Computed values

Crystal  Space group  System  Method  Remark  Result  measured
RuB2  Pmmn  -0.5% biaxial strain in the (100) plane  vdW-DF-cx  -  density of states within about 0.2 eV of the Fermi energy 0.222 states/eV per atom; energy difference ΔE with respect to the unstrained lattice 1.004 meV/atom; mean in-plane stress σ∥ (positive = tensile) -3.327 GPa  -
Cd3BeS2Se2  No. 160  +0.5% equibiaxial strain in (10-10)  RS-DDH  -  theoretical lowest direct band-gap energy E_dir 1.949 eV  -
SrNi2Si2 (strontium nickel silicide)  No. 139  -2.4% equibiaxial strain in (001)  MS0  -  volume 16.3 Å^3/atom  -
Hf-Nb compound HfNb3  No. 225  -  PBEsol+SOC  -  density of states within about 0.2 eV of the Fermi energy 1.612 states/eV per atom; mean Fermi speed 4.593 10⁵ m/s  -
La2InN  P63/mmc  -  DFT (r2SCAN)  -  density of states within about 0.2 eV of the Fermi energy 1.093 states/eV per atom  -
Sc2AgC (scandium silver carbide)  No. 166  -  MACE-MPA-0 (machine-learned potential)  without LO-TO splitting  maximum zone-center phonon frequency (no LO-TO splitting) 389 cm⁻¹  -
α-cristobalite-like carbon dioxide  No. 92  -  hybrid DFT (HSE06)  -  theoretical lowest direct band-gap energy E_dir 9.143 eV  -
KNi2Se2 (potassium nickel selenide)  No. 139  at a pressure of 4 GPa  DFT-PBEsol  -  density of states within about 0.2 eV of the Fermi energy 0.993 states/eV per atom; unscreened plasma energy averaged over polarisation directions 3.500 eV; in-plane Drude plasma frequency 3.855 eV; Drude ħω_p (c-axis component) 2.652 eV; product of resistivity and electron mean free path, averaged over directions 12.58 10⁻¹⁶ Ω m²; in-plane ρλ product 9.944 10⁻¹⁶ Ω m²  -
SrMnRhP2  I-4m2  -  DFT (r2SCAN)  -  incompressibility 92 GPa  -
Mg3CdO4  P-6m2  -  BEEF-vdW  without LO-TO splitting  maximum zone-center phonon frequency (no LO-TO splitting) 568 cm⁻¹  -
CdMg2TeSe2  No. 9  -  SevenNet-0 (machine-learned potential)  -  isotropic shear modulus μ (Hill approximation) 14.04 GPa; Hill-averaged Young's modulus 37.70 GPa; maximum zone-centre phonon frequency ω_max of the modelled cell 259.4 cm⁻¹; energy relative to the composition-weighted average of Mg2CdTe3 and Mg2CdSe3 in their Cc forms 13.50 meV/atom; VRH Poisson's ratio 0.343; longitudinal wave velocity of the polycrystalline aggregate 3.775 km/s  -
CsGaS2 (cesium gallium sulfide)  No. 166  keeping the CsScS2 lattice  DFT (r2SCAN)  -  mean nearest-neighbour (NN) spacing 2.813 Å; mean bond length between the Ga site and its 6 nearest neighbours 2.584 Å  -
Sr2As2O2TeSe2  No. 12  -  DFT (r2SCAN)  -  average distance between Te and its 2 nearest neighbours 2.966 Å; average distance between Se and its 2 nearest neighbours 2.722 Å  -
vanadium digermanide (VGe2)  No. 139  -  optB88-vdW  -  volume 15.5 Å^3/atom  -
Hf-Ag-Zn compound HfAgZn  No. 187  -  DFT (LDA)  -  formation energy from the elements -0.17 eV atom⁻¹  -
Cs6B2SO5  No. 6  -  DFT-PBEsol  -  static dielectric constant ε0 6.0  -
ZrTa5  Cmmm  -  hybrid DFT (HSE06)  -  density of states within about 0.2 eV of the Fermi energy 1.159 states/eV per atom  -
LN-type zinc metatitanate  -  -  DFT (r2SCAN)  -  mass density 5.221 g cm⁻³; mean nearest-neighbour (NN) spacing 1.889 Å; unit cell dimension a 5.083 Å; unit-cell edge length c 13.75 Å; shortest Zn nearest-neighbor distance 2.011 Å  a = 5.095, c = 13.718 Å (LiNbO3 type); ZnTiO3 (R-3): density = 5.12 g/cm³ (298 K)
Sn3S3Se2Te  No. 156  -  vdW-DF3-opt2  -  volume 25.3 Å^3/atom  -
wurtzite gallium nitride  No. 186  +2% equibiaxial strain in (10-10)  hybrid DFT (HSE06)  -  theoretical band gap Eg 2.83 eV  unstrained GaN (P63mc): band gap = 3.45 eV (298 K, direct)
NbWSiN  No. 25  -  PET-MAD-S 1.6 (machine-learned potential)  -  isotropic shear modulus μ (Hill approximation) 125.8 GPa; Hill-averaged Young's modulus 320.9 GPa; VRH Poisson's ratio 0.276; longitudinal wave velocity of the polycrystalline aggregate 6.383 km/s; vt (polycrystal) 3.551 km/s; elastic Debye temperature θD 497.3 K  -
barium selenide (BaSe)  No. 160  -  hybrid DFT (HSE06)  -  volume 36.4 Å^3/atom  BaSe (Fm-3m): volume = 35.94 Å³/atom (diffraction)
Cd4Hg2S3Se3  No. 156  keeping the Hg2Zn4S3Se3 lattice  hybrid DFT (HSE06)  -  theoretical lowest direct band-gap energy E_dir 1.207 eV  -
Bi2Zn2MgCaN6  No. 1  -  PET-OMAD-S (machine-learned potential)  -  vt (polycrystal) 2.510 km/s; elastic Debye temperature θD 341.2 K  -